Calculated properties

formula  symmetry  system  expt.  theory  remark  result
rhombohedral intermetallic Cr3W3Pt2  R32, rhombohedral  -  -  DFT (PBEsol)  -  mean atomic volume 14.0 Å3/atom
triclinic manganese antimony telluride  P-1, triclinic  -  -  DFT (PBEsol)  not the ground state; doubtful: the moment doesn't fit the electron count, so bands are partly filled on this k-mesh  largest local magnetic moment (spin contribution) 4.198 μB
Ti5NiGa4  P4/mmm  (110) surface, 3.9 Å film  -  HSE06 hybrid DFT  -  calculated bandgap energy 0.00 eV
lanthanum thallium iodide (LaTlI)  -  Sr at the La position (Sr_La) in a sheet, on 1 of 8 sublattice sites  -  HSE06 hybrid DFT  doubtful: a reported test of magnetic order or of stability may not show what is said of it  energy of substitution 0.31 eV
(110) full-Heusler BiAuSr2 surface  -  8.3 Å thick film  -  HSE06 hybrid DFT  doubtful: the gap is so narrow that the bands may be crossed or inverted  calculated direct band gap 0.257 eV
Sr2CuO2ClI  I4mm  -  -  PBEsol+DMFT  -  largest paramagnetic-state d-shell local moment at long times 0.820 μB; largest instantaneous d-shell magnetic moment 0.925 μB
IrPd3As8  R-3  -  -  HSE06 hybrid DFT  -  calculated bandgap energy 0.00 eV
InGa3N2As2  R3m  (11-20) surface, 3.6 Å film  -  HSE12s+SOC  -  CBM depth below vacuum 3.54 eV
(100) tetragonal intermetallic Nb8Ir surface  I4/mmm, tetragonal  9.7 Å thick film  -  MS1  doubtful: it includes the strain energy of another functional's geometry  surface formation energy 2.87 J/m2
orthorhombic lanthanum palladium titanium germanide (La2Pd3TiGe4)  C222, orthorhombic  Pt at the Pd position (Pt_Pd) (5-fold site), on 1 of 9 sublattice sites  -  r²SCAN+SOC  -  density of states within about 0.4 eV of the Fermi energy 0.456 states/eV per atom
HfTa2Nb3N6  P-6m2  C substituting for N (next to 6 Nb), 1 in 24  -  BEEF-vdW  doubtful: it includes the strain energy of another functional's geometry  energy of substitution 0.85 eV
monoclinic Cd3Mg2SSe4  Cm, monoclinic  -  -  r2SCAN meta-GGA  -  strong-absorption onset (α = 10 μm⁻¹) 3.153 eV; reflectance at 589 nm 19.90 %; refractive index at 589 nm 2.596; imaginary part of the refractive index at 589 nm 0.180; refractive index at 193 nm 2.090; imaginary part of the refractive index at 193 nm 1.631
Ge2SeTe  Pmc21  -  -  HSE06 hybrid DFT  -  calculated direct band gap 1.199 eV
tetragonal iridium germanide (Ir3Ge)  I4/mcm, tetragonal  -  -  r2SCAN meta-GGA  -  formation enthalpy -0.09 eV/atom
monoclinic hafnium tungsten sulfide (HfWS4)  P21, monoclinic  (100) facet, 11.3 Å thick film  -  WC  doubtful: it includes the strain energy of another functional's geometry  surface formation energy 0.65 J/m2
wolframite nickel tungstate  -  Au at the Ni position (Au_Ni), on 1 of 4 sublattice sites  undoped NiWO4 (monoclinic wolframite, P2/c): band gap 3.0 eV (powder, 300 K, optical absorption)  optPBE-vdW  not the ground state; doubtful: the moment doesn't fit the electron count, so bands are partly filled on this k-mesh  calculated widest DOS gap near the Fermi level E_F 0.460 eV; calculated energy gap between occupied and unoccupied states 0.000 eV